| Formula | Space group | Case | expt. | Functional | Remark | Result |
|---|---|---|---|---|---|---|
| tetragonal ordered Zr1.5Ti0.5AgCu | I4mm, no. 107 | - | - | DFT (r2SCAN) | - | formation energy from the elements -0.09 eV per atom |
| tetragonal TaNbRu | I4mm, no. 107 | - | - | DFT (PBEsol) | - | V/N 16.2 Å3/atom |
| tetragonal ordered Ag2MgIn0.5Ga0.5 | P4/mmm, no. 123 | - | - | DFT (r2SCAN) | - | lowest optical phonon frequency at Γ (imaginary shown as negative) 32.29 1/cm |
| tetragonal PbCdSn2Sb4 | I-4, no. 82 | - | - | DFT (r2SCAN) | - | V/N 38.0 Å3/atom |
| rhombohedral ordered Mo0.75W0.25Se3 | R-3, no. 148 | - | - | PET-OMAD-S (machine-learned potential) | - | polycrystalline transverse sound velocity 2.635 km s⁻¹; Debye temperature (elastic) 313.2 K |
| tetragonal ordered Hf0.75Zr0.25O2 | P-4m2, no. 115 | -2.25% biaxial strain in the (100) plane, other dimensions held | - | hybrid DFT (HSE06) | - | calculated lowest direct band-gap energy E_dir 6.069 eV |
| IrRhCdGa | F-43m | - | - | DFT (PBEsol) | - | formation energy from the elements -0.20 eV per atom |
| cubic GaNbF6 | Fm-3m, no. 225 | - | - | SevenNet-0 (machine-learned potential) | without LO-TO splitting | highest optical phonon frequency at Γ 626 1/cm |
| NaAlSe2 | I-42d | - | - | GW (G₀W₀@HSE06) | - | calculated band gap Eg 4.64 eV |
| TiRh2Li | P4/mmm | - | - | hybrid DFT (HSE06) | without LO-TO splitting | highest optical phonon frequency at Γ 487 1/cm |
| tetragonal Mg4LaAg | P4/mmm, no. 123 | - | - | DFT (PBEsol) | - | bulk elastic modulus 43 GPa |
| NiB | Pnma | - | NiB (Cmcm): formation enthalpy = -46 kJ/mol (quoted from thermochemical reference data) | hybrid DFT (HSE06) | doubtful: it includes the strain energy of another functional's geometry | formation energy from the elements -0.22 eV per atom |
| monoclinic La3YIn2Se3S3 | Cm, no. 8 | - | - | r2SCAN+SOC | - | N(E) within ~0.4 eV of EF 0.447 states/eV per atom |
| chalcopyrite ZnGeSb2 | I-42d | +3% biaxial strain in the (001) plane, other dimensions held | - | DFT (r2SCAN) | - | lowest optical phonon frequency at Γ (imaginary shown as negative) 58.51 1/cm |
| rhombohedral In4Al3PAs6 | R3m, no. 160 | - | - | DFT (PBEsol) | without LO-TO splitting | highest optical phonon frequency at Γ 376 1/cm |
| rhombohedral ordered Cd0.5Hg0.5Te | R3m, no. 160 | - | - | PET-MAD-S 1.6 (machine-learned potential) | - | V/N 35.4 Å3/atom |